CoNiP in P4/nmm, +1.5% biaxial strain in the (100) plane by r2SCAN (remark: doubtful: the average over energy may be far from the value at the Fermi level itself, and can even change the other way) -> electronic DOS in a window of about ±0.2 eV centered on the Fermi energy 0.176 states/eV per atom
Mn3Sn2 in Pnma, -2.25% isotropic strain within the (001) plane by PBEsol -> a 7.094 Å, unit cell dimension b 5.157 Å, lattice constant c 8.388 Å, density 8.706 g/cm³, mean nearest-neighbor separation 2.532 Å, shortest Sn–neighbor distance in the first coordination shell 2.557 Å; vs experimental value: Mn3Sn2 (Pnma): a = 7.555, b = 5.499, c = 8.584 Å (X-ray powder diffraction, on the paper's own axes)
HfZrIn6 in P4/mmm by PET-MAD-S 1.6 (machine-learned potential) -> transverse elastic wave velocity in the polycrystal 2.070 km s⁻¹, elastic Debye temperature θD 245.0 K
LaPtSn2Si in I4mm, with the lattice vectors of LaPtGe2Si by PBEsol -> bulk modulus B0 190 GPa
ZrPtSSe3 in Pm by rVV10 (remark: without LO-TO splitting) -> top zone-centre optical mode 365 1/cm
Pb2Cd2SnS5 in I4mm by HSE06 -> a 4.098 Å, lattice constant c 28.80 Å, density 6.305 g/cm³, mean nearest-neighbor separation 2.666 Å, shortest Sn–neighbor distance in the first coordination shell 2.617 Å, first-shell Sn bond distance (max.) 3.561 Å
BiAs3Se6 in P21/m, +0.75% biaxial strain in the (001) plane by B3LYP -> calculated smallest direct gap 1.729 eV
GeSiO3 in Pm-3m by RPA@r2SCAN -> formation energy -1.81 eV atom⁻¹
Y2Si2O7 (yttrium disilicate) in P2_1/m, ε_biax = +2% in the (001) plane, all other strains zero by HSE06 -> calculated band-gap energy 6.93 eV
Sr2GeO2Se2 in C2/m by r2SCAN -> V/N 20.1 Å³/atom
B8N2AsP3Sb2 in C2 by LDA (remark: doubtful: it includes the strain energy of another functional's geometry) -> formation energy -0.16 eV atom⁻¹
Hf4TiS5Se5 in P3m1, +2% biaxial strain in the (0001) plane by r2SCAN+D3(BJ) -> V/N 23.9 Å³/atom